First-principles data

Formula  Space group  Case  Method  Remark  Result  expt.
NbO₅V  P2₁/m, monoclinic  (010) slab, 9.2 Å thick film  PBEsol+U  -  electron affinity 4.60 eV  -
Co₃IrTe₈  C2/m, monoclinic  2D sheet, layer count 1  DFT (r2SCAN)  doubtful: it includes the strain energy of another functional's geometry  formation energy -0.10 eV/atom  -
Hf₂SSe₃  Pmn2₁, orthorhombic  2D sheet, 2 monolayers  DFT (LDA)  doubtful  electron affinity 5.32 eV  -
Br₄Cs₂I₂Sn  I4/mmm, tetragonal  (101) slab, 12.8 Å thick film  HSE12  -  theoretical band gap 2.50 eV  Br4Cs2I2Sn (alloy, Fm-3m): band gap = 1.63 eV (film, from diffuse reflectance spectra)
BaCu2O4  I41/a  Cl substituting for O, 1 in 16  PBEsol+U  -  theoretical gap between filled and empty levels 0.252 eV  -
AgAl₃Cu₃  R3m, rhombohedral  point defect Sn_{Al} (next to 3 Ag and 9 Al), Sn doping level: 16.7%  DFT (r2SCAN)  -  lattice constant a 2.830 Å; lattice constant c 45.92 Å; mean distance from the doped site to its 12 nearest neighbours 3.138 Å; change in volume per atom 6.752 %  -
Pd2CuAl  I4/mmm  -  MS0  -  theoretical band gap 0.00 eV  -
SrV2O6  C2/m  (110) surface, 13.4 Å film  DFT (r2SCAN)  doubtful: the cells may differ in a second way, such as a distortion that only some of them made, so their differences needn't come from the stated change  ionization potential 6.90 eV  -
NbTa₄  I4/m, tetragonal  (001) slab, 8.2 Å thick film  HISS  -  theoretical band gap 0.00 eV  -
Be₂P₂Ra  I4/mmm, tetragonal  -  PET-MAD-S 1.6 (machine-learned potential)  -  shear modulus (Hill average) 40.03 GPa; Young's modulus (Hill average) 98.84 GPa; elastic constant C11 134.7 GPa; elastic constant C12 15.18 GPa; elastic constant C13 36.72 GPa; elastic constant C33 111.8 GPa  -
AlCo₂Cu₂  R3̄m, rhombohedral  (101̄1) slab, 6.6 Å thick film  HSEsol  -  theoretical band gap 0.00 eV  -
AlMo  Fd3̄m, cubic  (001) slab, 4.6 Å thick film  TM  -  density of states within about 0.2 eV of the Fermi level 0.981 states/eV per atom  -
pyrite-type palladium diarsenide  -  -  PET-MAD-S 1.6 (machine-learned potential)  -  formation energy -0.34 eV/atom  -
BaGaPZn₂  I4mm, tetragonal  neutral point defect V_{P}, 25-atom host supercell  hybrid DFT (HSE06)  -  density of states within about 0.4 eV of the Fermi level 0.205 states/eV per atom  -
GaSc₂Sn₃  -  (001)-oriented film, roughly 8 angstroms thick, using the ordered phase's crystallographic axes, outermost tin atoms replaced by aluminum  hybrid DFT (HSE06)  -  theoretical band gap 0.00 eV  -
BaLuNiO₅Yb  Imm2, orthorhombic  -  DFT (r2SCAN)  4f moments left out  magnetic moment 0.22 μB/atom  -
Ba₂MnSe₆Ti  P3̄m1, trigonal  -  DFT (PBEsol)  -  volume 24.2 Å³/atom  -
F₆Tl₂Zr  P3̄m1, trigonal  (101̄0) slab, 15.8 Å thick film  hybrid DFT (HSE06)  -  theoretical smallest direct gap 6.509 eV  -
Mo₂N₃Ti₂  I4/mmm, tetragonal  -  DFT (PBEsol)  without LO-TO splitting  highest zone-center phonon 670 cm-1  -
HfZr2Pd  P4/mmm  neutral Hf interstitial, 32-atom cell, from the pure elements  hybrid DFT (HSE06)  doubtful: it includes the strain energy of another functional's geometry  formation energy 3.95 eV  -
CrPd₁₂Sn₃  P4/mmm, tetragonal  -  r²SCAN+rVV10  -  density of states within about 0.4 eV of the Fermi level 0.635 states/eV per atom; spin polarisation near the Fermi level 30.37 %; largest spin moment on one atom 3.490 μB  -
Nb₃Ni  Pm3̄n, cubic  point defect Fe_{Ni}, 1/8 substitution  DFT (r2SCAN)  -  density of states within about 0.4 eV of the Fermi level 1.023 states/eV per atom  -
SrMgPd  Pnma  -  hybrid DFT (HSE06)  -  density of states within about 0.4 eV of the Fermi level 0.379 states/eV per atom  -
AlAsInP  Pmm2, orthorhombic  (010) slab, 10.2 Å thick film  hybrid DFT (HSE06)  -  theoretical smallest direct gap 2.005 eV  -